crystal, space group, system, theory, remark, result, observed
ZnGaPO, "Pca21, orthorhombic", -, DFT (PBEsol), doubtful, "orientationally averaged electronic relative permittivity εr,∞ 8.449; direction-averaged n(0) 2.907", -
rock-salt lead(II) telluride, -, "uniaxial ε_[111] = +3.6%, ε⊥ = 0", SG4, doubtful, "orientationally averaged electronic relative permittivity εr,∞ 28.72; direction-averaged n(0) 5.359", "unstrained PbTe (Fm-3m): electronic permittivity = 33 (approximate value), refractive index = 5.67 (n_infinity, electronic long-wavelength limit)"
In3Ga2AlP6, "C222, orthorhombic", -, DFT (PBEsol), doubtful, "orientationally averaged electronic relative permittivity εr,∞ 10.54; lattice thermal conductivity at room temperature, averaged over x, y and z 33.25 W/m-K; direction-averaged lattice contribution to the thermal conductivity at room temperature with every element isotopically pure 33.69 W/m-K; direction-averaged n(0) 3.247", -
B3 magnesium telluride, -, -, DFT (PBEsol), -, "orientationally averaged electronic relative permittivity εr,∞ 5.649; direction-averaged n(0) 2.377; optical anisotropy Δn (ne − no) 0.000", -
Rb3YCl6, R-3, -, HLE16, -, "orientationally averaged electronic relative permittivity εr,∞ 2.086; direction-averaged n(0) 1.444; optical anisotropy Δn (ne − no) 0.005", -
PbZn3Se3Te, "P3m1, trigonal", -, DFT (PBEsol), doubtful, "orientationally averaged electronic relative permittivity εr,∞ 9.210; direction-averaged n(0) 3.035", -
lanthanum tantalate (LaTaO4), "Cmc21, orthorhombic", ε_biax = -2.4% in the (010) plane, r2SCAN+D3(BJ)-ATM, -, "orientationally averaged electronic relative permittivity εr,∞ 4.679; direction-averaged n(0) 2.163", "unstrained LaTaO4 (monoclinic P21/c): electronic permittivity = 4.63 (ceramic, 300 K, infrared reflectivity fit)"
La3Au3Bi2SbH3, "R3, rhombohedral", -, DFT (PBEsol), doubtful, "orientationally averaged electronic relative permittivity εr,∞ 29.38; direction-averaged n(0) 5.421", -